| Crystal | Symmetry | System | Functional | Remark | Result | expt. |
|---|---|---|---|---|---|---|
| CdO | R3m | - | PBEsol+D3(BJ) | - | calculated band gap 0.00 eV | CdO (phase not stated): band gap = 0.84 eV (indirect) |
| Zr2Se | P63/mmc | +1% (11-20) biaxial strain | GFN1-xTB (tight binding) | doubtful: it relaxed to a cell whose proportions differ from the given one's by over 8% | V/N 27.2 Å³ per atom | unstrained Zr2Se (Pnnm): volume = 19.98 Å³/atom (diffraction) |
| RbYIn2Cl6 | R3 | - | HSE06 | - | calculated direct band gap 4.583 eV | - |
| TaNbMo4 | P-3m1 | - | GAM | - | N(E) within ~0.2 eV of EF 0.508 states/eV per atom | - |
| GeTe3 | P4/mmm | - | HSE06 | doubtful: the k-mesh, or the interpolation on it, may be too coarse | N(E) within ~0.2 eV of EF 0.287 states/eV per atom; average vF 15.06 10⁵ m/s | - |
| Pt4Pd6LiNi | I4/mmm | - | AM05 | doubtful: it includes the strain energy of another functional's geometry | formation energy -0.06 eV/atom | - |
| AgPbSeI | R3m | - | PET-MAD-S 1.6 (machine-learned potential) | - | Hill-averaged shear modulus GH 8.39 GPa; Hill-averaged Young's modulus 23.41 GPa; elastic constant C11 49.20 GPa; elastic constant C12 34.74 GPa; elastic constant C13 29.97 GPa; elastic constant C33 49.80 GPa | - |
| Sc2AlGaN4 | C2/m | ε_biax = +2.4% in the (001) plane, all other strains zero | HSE06 | - | calculated band gap 2.35 eV | - |